DFT results

LiBiSn2O6 (No. 123)
functional: PBE
calculated lowest direct band-gap energy E_dir: 2.587 eV

niobium(III) nitride (No. 225)
functional: PBEsol
atomic volume: 10.5 Å3/atom
lab value: volume 10.52 Å³/atom (diffraction)

Cd4SiS6 (Cc), +4.5% shear strain between [010] and [001]
functional: HSE06@PBE
calculated lowest direct band-gap energy E_dir: 2.489 eV
lab value: unstrained Cd4SiS6 (monoclinic, Cc): band gap 2.75 eV

SnNiPF (No. 123), at 8 GPa
functional: TPSS
near-Fermi-level density of states (DOS, window half-width ≈ 0.2 eV): 0.869 states/eV per atom
average v_F: 2.532 10⁵ m/s
near-E_F spin polarization: -79.47 %
maximum site-projected spin moment: 0.697 μB

RuSbS (No. 14)
functional: PBEsol
remark: doubtful
electron effective mass: 0.63 m₀

KTaS3 (No. 160), at 8 GPa
functional: r2SCAN
atomic volume: 21.2 Å3/atom

columbium
functional: GFN1-xTB (tight binding)
atomic volume: 19.1 Å3/atom
lab value: volume 18.07 Å³/atom (diffraction)

trigonal tellurium, +1.6% (0001) biaxial strain
functional: PET-MAD-S 1.6+D3(BJ) (machine-learned potential)
energy relative to the unstrained structure: 1.256 meV per atom
mean in-plane normal stress in the tension-positive convention: 0.348 GPa